Simulation summary

Crystal	Symmetry	Case	Theory	Remark	Result	lab value
HfTiAg	P4/nmm	-	r²SCAN	-	E_form -0.07 eV atom⁻¹	-
W3Ti	Pmm2	-	GGA-PBEsol	-	E_form 0.06 eV atom⁻¹	-
zinc-blende InP	F-43m	biaxial ε∥ = -1%, (110) plane	GGA-PBEsol	without LO-TO splitting	highest Γ-point phonon frequency 302 cm^-1	unstrained InP (zincblende, F-43m): highest zone-centre phonon = 308.2 cm⁻¹ (4.2 K, quoted from earlier work)
Ag2CdSnSeS3	Pm	-	HISS	-	CBM effective mass 0.22 m0	-
RbYS2	R-3m	-	GGA-PBEsol	-	length of lattice vector a 4.018 Å; c-axis length 22.68 Å; crystal density 3.747 g/cm3; mean nearest-neighbour distance 2.877 Å; shortest center-to-vertex distance in the S coordination polyhedron 2.743 Å; d_max from S to its first coordination shell 2.743 Å	a = 4.044 Å (X-ray diffraction)
Ga2AlP3	I-4m2	biaxial ε∥ = +0.75%, (001) plane	GGA-PBEsol	-	lowest zone-centre optic mode frequency (negative when imaginary) 97.58 cm^-1; average κL at 300 K 43.38 W/(m·K); κL (⊥ c, 300 K) 47.02 W/(m·K); isotopically pure lattice thermal conductivity κ_pure at 300 K, averaged over x, y and z 44.55 W/(m·K)	-
Ba2GaTaO6	Fm-3m	-	PET-OMAD-S (machine-learned potential)	-	modulus of rigidity (Hill average) 83.94 GPa; isotropic Young's modulus in the Voigt–Reuss–Hill (VRH) scheme 214.5 GPa; elastic stiffness coefficient c11 239.9 GPa; elastic stiffness coefficient c12 121.0 GPa; elastic stiffness coefficient c44 105.8 GPa; Poisson's ratio νH in the Hill approximation 0.278	-
Cd4PbS3Se2	Imm2	-	PET-OMat-S+D3(BJ) (machine-learned potential)	-	lowest zone-centre optic mode frequency (negative when imaginary) 24.25 cm^-1	-
LiMgRhH6	F-43m	-	mBEEF	-	atomic volume 7.8 Å^3/atom	-
Cu2ZnI3Cl	Cm	-	r²SCAN	-	CBM effective mass 0.27 m0	-
Zr2AuAg	P4/mmm	-	AM05	-	density of states within about 0.2 eV of the Fermi energy 1.068 states/eV per atom; mean carrier speed at the Fermi energy 4.592 10⁵ m/s	-
YRu2GeP	I4mm	-	r²SCAN	-	ρλ along the c-axis 9.613 10⁻¹⁶ Ω m²	-
K5H4F	R-3m	-	LDA	-	CBM effective mass 0.52 m0	-
AgH2N	P-42_1m	-	HSE06+D3(BJ)	-	E_form 0.19 eV atom⁻¹	-
Al4Se3S3	Cm	uniaxial strain ∥ [001]: +1%	PET-OMAD-S+D3(BJ) (machine-learned potential)	without LO-TO splitting	highest Γ-point phonon frequency 500 cm^-1	-
NiAs-type PtSn	P6_3/mmc	biaxial ε∥ = +1.6%, (11-20) plane	PET-OMAD-S (machine-learned potential)	without LO-TO splitting	highest Γ-point phonon frequency 170 cm^-1	-
ZrTe2S6	C2/m	biaxial ε∥ = -1%, (001) plane	r2SCAN+D3(BJ)	-	length of lattice vector a 11.94 Å; lattice parameter b 3.710 Å; c-axis length 10.65 Å; crystal density 4.143 g/cm3; mean nearest-neighbour distance 2.600 Å; shortest center-to-vertex distance in the Zr coordination polyhedron 2.573 Å	-
InAl3N4	P3m1	+2.4% (0001) biaxial strain, out-of-plane dimension fixed	LDA	-	E_strain 17.45 meV per atom; avg. in-plane stress (+ = tension) 9.856 GPa	-
4H hexagonal Ag	-	+2% (0001) biaxial strain, out-of-plane dimension fixed	MN12-SX	-	density of states within about 0.2 eV of the Fermi energy 0.248 states/eV per atom; mean carrier speed at the Fermi energy 15.42 10⁵ m/s	-
CuInSb	Fmmm	-	LDA	-	calculated energy gap 0.00 eV	-
Pb2GeSSe5	P3m1	in the unit cell of Sn2GeSSe5	r2SCAN-L	-	density of states within about 0.2 eV of the Fermi energy 0.291 states/eV per atom	-
chalcopyrite ZnSnP2	-	uniaxial strain ∥ [110]: -3%	r²SCAN	-	E_strain 7.657 meV per atom; uniaxial normal stress (compression negative) -3.667 GPa	-
TiIn	P4/mmm	on the lattice of TiAl	GGA-PBEsol	-	density of states within about 0.2 eV of the Fermi energy 0.703 states/eV per atom; mean carrier speed at the Fermi energy 3.960 10⁵ m/s; unscreened plasma energy averaged over polarisation directions 4.641 eV; in-plane Drude plasma frequency 5.037 eV; Drude plasma energy ħω_p along the c axis 3.724 eV; ρ0λ averaged over transport directions 10.50 10⁻¹⁶ Ω m²	-
In4PNSb2	Amm2	-	r2SCAN+SOC	-	E_form -0.01 eV atom⁻¹	-